Calculated properties

- HgMg₂O₃ [Pmmm, #47]: PET-OMAD-S (machine-learned potential) volume 11.3 Å^3/atom
- RhMn [Pmma, #51]: SevenNet-l3i5 (machine-learned potential) (remark: not the ground state) volume 13.0 Å^3/atom; vs experiment: RhMn (Pm-3m): volume 14.10 Å³/atom (diffraction)
- WTi₂Ta₃ [Cmmm, #65]: r²SCAN+SOC volume 17.3 Å^3/atom
- V2Au [C2/m], -2.4% uniaxial strain along [001]: WC volume 14.4 Å^3/atom
- In₂PAs [P3m1, #156]: DFT (PBEsol) volume 26.7 Å^3/atom
- PbSe [I4/mmm, #139]: r²SCAN+rVV10 volume 29.0 Å^3/atom; vs experiment: PbSe (Fm-3m): volume 28.71 Å³/atom (diffraction)
- tetragonal WCaO₄, -1.5% uniaxial strain along [001]: HSE06 hybrid DFT volume 13.1 Å^3/atom; vs experiment: unstrained WCaO4 (I41/a): volume 13.03 Å³/atom (diffraction)
- Al₂TlIn₂Sb₅ [Imm2, #44]: SCAN+rVV10 volume 32.4 Å^3/atom
- SnCd₄S₃Se₂ [Imm2, #44]: PET-OMAD-S (machine-learned potential) volume 21.4 Å^3/atom
- Mo₂WTa [C2/m, #12]: EAM (force field) volume 16.2 Å^3/atom
- ZnGe [Cmc2₁, #36]: PET-OMAD-S (machine-learned potential) volume 19.6 Å^3/atom
- GeSi7 [P3m1]: r2SCAN meta-GGA volume 20.4 Å^3/atom